First-principles data

compound; space group; method; remark; cell volume per atom [Å^3/atom]; observed
CdNi2O4; I41/amd; CHGNet 0.3.0 (machine-learned potential); -; 11.6; -
PdNi; R-3m; PET-OMat-S (machine-learned potential); -; 13.3; -
HfWZr4Ti2N8; I4/mmm; DFT-PBE; -; 11.3; -
HfZrTi2O8; P1; DFT-PBE; -; 10.9; -
MgPb4SnSe5S; Pm; DFT-PBE; -; 27.9; -
TiSiO4; Cmmm; SevenNet-0+D3(BJ) (machine-learned potential); -; 9.2; -
ScInN2; P4/mmm; PET-OMAD-S (machine-learned potential); -; 11.9; -
Cd4S3Se; P3m1; DFT-PBE; -; 26.9; -
ScAlO3; R3c; SevenNet-0 (machine-learned potential); -; 10.1; ScAlO3 (Pnma): volume 9.30 Å³/atom (293 K, diffraction)
GaAlNP; P3m1; SevenNet-l3i5 (machine-learned potential); -; 15.1; -
wurtzite CdS; P63mc; Stillinger-Weber (force field); -; 24.8; volume 25.12 Å³/atom (diffraction)
TiMnSi2; Pmn21; PET-OMat-S (machine-learned potential); -; 13.2; -
K4HgAsP; R3m; DFT-PBEsol; -; 36.1; -
Al7P3Sb2As2; P1; DFT-PBE; -; 23.9; -
wurtzite MgO; P63mc; MACE-MPA-0 (machine-learned potential); -; 12.1; MgO (Fm-3m): volume 9.33 Å³/atom (diffraction)
Si3Ge9N16; P1; PET-OMat-S (machine-learned potential); doubtful: the cell isn't fully relaxed; 12.2; -
Al2In2P2AsSb; Pmm2; r2SCAN+D3(BJ)-ATM; -; 25.4; -
MoWO6; P4mm; DFT (LDA); -; 13.6; -
Rb2Sn4Cl5Br5; Cm; PET-OMat-S (machine-learned potential); -; 33.9; -
trigonal Se; -; SevenNet-l3i5+D3(BJ) (machine-learned potential); doubtful: it relaxed to a cell whose proportions differ from the given one's by over 8%; 25.3; volume 26.10 Å³/atom (diffraction)
TiO2; P6222; rigid-ion Morse (force field); -; 19.2; TiO2 (P42/mnm): volume 10.40 Å³/atom (diffraction)
GaNbO4; I-4m2; SevenNet-0 (machine-learned potential); -; 12.7; GaNbO4 (C2): volume 12.59 Å³/atom (diffraction)
WMo3S8; Pm; DFT (LDA); -; 17.1; -
VMoPt4; C2/m; DFT-PBE; -; 15.0; -